Compound, Space group, System, Theory, Remark, Result, expt.
Sc2TiO5, Cmc21, -, TM, doubtful: it includes the strain energy of another functional's geometry, formation enthalpy -3.31 eV per atom, -
Mg2Cd2HgSeTe4, Cm, -1% biaxial strain in the (010) plane, hybrid DFT (HSE06), -, calculated lowest direct band-gap energy E_dir 1.610 eV; energy relative to the unstrained structure 1.392 meV per atom; average in-plane stress (tensile positive) -0.668 GPa, -
Sn2PbO6, Cm, -, SevenNet-l3i5 (machine-learned potential), -, compression modulus 98 GPa, -
hcp Hf, P63/mmc, "+1% biaxial strain in the (10-10) plane, other dimensions held", hybrid DFT (HSE06), -, electronic density of states near the Fermi level (within about 0.2 eV) 0.500 states/eV per atom; avg. Fermi velocity vF 5.461 10⁵ m/s; energy relative to the unstrained structure 3.574 meV per atom; average in-plane stress (tensile positive) 2.592 GPa, -
SrZn2GaGe, Fmm2, -, hybrid DFT (HSE06), -, calculated E_gap 0.00 eV, -
CaRu2SiP, I4mm, -, AM05, -, cell volume per atom 16.0 Å³ per atom, -
In5N2PAs2, R3m, +0.8% biaxial strain in the (0001) plane, r2SCAN+SOC, -, calculated E_gap 0.00 eV, -
ZrPd3Au2, Cmmm, -2% biaxial strain in the (001) plane, EAM (force field), -, lowest optical-branch frequency at the BZ center (negative for an imaginary mode) 72.42 cm-1, -
MnGe, P6/mmm, on the lattice of MnSn, DFT (PBEsol), -, magnetic moment per atom 1.12 μB/atom, "unstrained MnGe (B20, P213): saturation moment per atom 0.95 μB (in a saturating field, 5 K, approximate; field-induced technical saturation above about 13 T, helimagnet, magnetization curves)"
ScRhPtAu, Pmmm, -, DFT (LDA), -, electronic density of states near the Fermi level (within about 0.2 eV) 0.820 states/eV per atom; avg. Fermi velocity vF 3.199 10⁵ m/s, -
cotunnite-type SrH2, Pnma, -, DFT (PBEsol), -, cell volume per atom 14.3 Å³ per atom, "volume 14.93 Å³/atom (293 K, diffraction)"
WPdPt, Cmcm, +3.6% biaxial strain in the (100) plane, DFT (r2SCAN), -, cell volume per atom 15.8 Å³ per atom, -